cubic Si (Pm-3m), initial space group: Pm-3m by r²SCAN+rVV10 → volume per atom 16.1 A^3/atom; vs measured: Si (Fd-3m): volume = 20.02 Å³/atom (300 K, diffraction)